DFT results

[DFT-r2SCAN] HfNi3 in Pm-3m, (111) surface, no spin: WF = 4.68 eV
[r²SCAN+D4] triclinic (BF₃)(SeOF₂)(CF₄)₂(011̄) slab in P1, #1: surface energy σ = 0.06 J m-2
[HSE06+D3] SnS in Ama2: average volume per atom = 22.7 Å3/atom [observed: SnS (Pnma): volume 24.19 Å³/atom (diffraction)]
[DFT-r2SCAN] sillenite-type Bi₁₂AlO₂₀: average volume per atom = 15.6 Å3/atom
[DFT-r2SCAN] orthorhombic HfZr₇O₁₂S₄ in P222₁, #17: average volume per atom = 12.5 Å3/atom
[r²SCAN with independent particles and HSE06's gap, at long wavelengths] K5TeSe2 in I4/m: independent-particle birefringence Δn in the long-wavelength limit = 0.658, index of refraction n(λ → ∞) at the independent-particle level = 2.18
[DFT-HSE06] cubic La₃Cu₃Bi₄ intermetallic in I4̄3d, #220: theoretical E_gap = 0.53 eV
[r²SCAN+rVV10] MgGa2SiAs4 in Pmn21, (210) surface: surface energy σ = 0.74 J m-2
[HSE06, on the structure from r²SCAN+U, of the electrons alone, at long wavelengths] kutnahorite (CaMn(CO₃)₂): birefringence δ = 0.189, n = 1.666 [observed: size of the birefringence 0.19 (kutnahorite, at 589 nm), refractive index 1.54 (kutnahorite, at 589 nm, along c)]
[DFT-r2SCAN] R-niobium pentoxide in C2/m, #12: elastic shear modulus = 55 GPa, E-modulus = 148 GPa [observed: Nb2O5 (P2/m): shear modulus 58.5 GPa (polycrystal, 295 K, sonic resonance); Nb2O5 (phase not stated): Young's modulus 180 GPa (298 K)]
[DFT-r2SCAN] hexagonal KBaAu₄ intermetallic in P6/mmm, #191, (112̄4) surface: WF = 3.19 eV
[HSE06 with spin-orbit coupling] Bi2Sb2C3H6Te5Cl2 in P1: relative weight of the Rashba component in the HSE06 valence-band-edge spin texture = 99 %